Computed values

Task: estimate the DFT-r2SCAN result for W2Be [I4/mcm].
Answer: E_f -0.10 eV per atom

Q: What does r2SCAN+rVV10 give for MnCN2 [R-3m]?
A: The compression modulus is 107 GPa.

Task: estimate the r2SCAN+rVV10 result for SrCo2F6 [P-31m, #162] (remark: the magnetic order is undecided).
Answer: net magnetic moment μ 0.67 Bohr magnetons per atom

Task: estimate the DFT-r2SCAN result for YCu6Si2 [P4/mmm].
Answer: shear modulus of elasticity 61 GPa and tensile modulus 160 GPa

Q: What does DFT-r2SCAN give for the (10-12) surface of Ni4Si5 [P63/mmc] (no spin)?
A: The surface energy is 1.59 J/m².

Q: What does the study of adsorption in HSE06+D4 (starting from r2SCAN's structures) give for the (041) surface of Mg2Pd5Sn [Pbam]?
A: The CH3 adsorption energy (HSE06+D4) is 0.50 eV.

Task: estimate the RPBE result for TaP(001) surface [I41md, #109].
Answer: E_ads of CO (RPBE) -2.30 eV

Q: What does DFT-r2SCAN give for Hf4FeSn2 [I4/mcm, #140]?
A: The compression modulus is 87 GPa.

Q: What does r2SCAN+rVV10 give for orthorhombic InS?
A: The average volume per atom is 23.7 A^3/atom.
Measurements on it find a volume of 23.29 Å³/atom (diffraction).

Q: What does the study of adsorption in HSE06+D4 (starting from r2SCAN's structures) give for Hf3Al3C5(0001) surface [P63/mmc, #194]?
A: The H* adsorption energy ΔE_ads (hybrid DFT, HSE06+D4) is -1.12 eV.

Task: estimate the an optimally tuned hybrid (PBE-based, with a spin-orbit correction) result for CoNbO4 [C2/m, #12].
Answer: calculated energy difference ΔEg between the smallest direct and fundamental band gaps using the optimally tuned (OT) hybrid 0.00 eV

Task: estimate the r2SCANh result for Zn3MoN4 [Pmn21].
Answer: E_f -0.36 eV per atom

Q: What does r2SCAN+U give for NiAl8W7O32 [C2] (remark: the magnetic order is undecided)?
A: The net magnetic moment μ is 0.00 Bohr magnetons per atom.

Q: What does DFT-r2SCAN give for LiCoGe [P4/nmm, #129]?
A: The average volume per atom is 14.6 A^3/atom.

Q: What does DFT-r2SCAN give for Sc2GeO5 [C2/c, #15]?
A: The single-particle level of the hole polaron measured from the VBM is 2.48 eV and the stabilisation energy of the self-trapped hole relative to the delocalised hole is 1.067 eV.

Q: What does DFT-r2SCAN give for V5Si3N [P63/mcm]?
A: The compression modulus is 216 GPa.

Task: estimate the r2SCAN+rVV10 result for RuNbO4(100) surface [Cmmm, #65].
Answer: WF 4.84 eV

Task: estimate the DFT-HSE06 result for CuZn2GaTe4 [I-42m, #121].
Answer: calculated band gap Eg 1.75 eV

Q: What does DFT-r2SCAN give for ZnNiGeO4(001) surface [P4122, #91]?
A: The surface energy is 1.28 J/m².

Q: What does r2SCAN+rVV10 give for PbCN2 [R-3m, #166]?
A: The average volume per atom is 17.1 A^3/atom.
When PbCN2 (Pna21) is measured, the volume is 15.75 Å³/atom (diffraction).

Q: What does r2SCAN+rVV10 give for Sr2PbO4 [Pbam, #55]?
A: The m*_DOS,e is 0.39 m₀, the hole DOS mass is 4.44 m₀, the minimum interband spacing to the next-higher band over near-edge electron states is 1.07 eV, the lightest principal electron mass is 0.34 m₀, the heaviest principal electron mass is 0.45 m₀ and the abs(Ec↑ − Ec↓) is 0.00 eV.

Task: estimate the r2SCAN+rVV10 result for BiOS(001) surface [I4/mmm, #139] (remark: may be polar).
Answer: surface energy 0.69 J/m²

Task: estimate the DFT-r2SCAN result for Mn3Ge5 [P-4n2].
Answer: shear modulus of elasticity 63 GPa and tensile modulus 145 GPa

Q: What does r2SCAN+rVV10 give for L21 ScNi2Al?
A: The shear modulus of elasticity is 70 GPa and the tensile modulus is 181 GPa.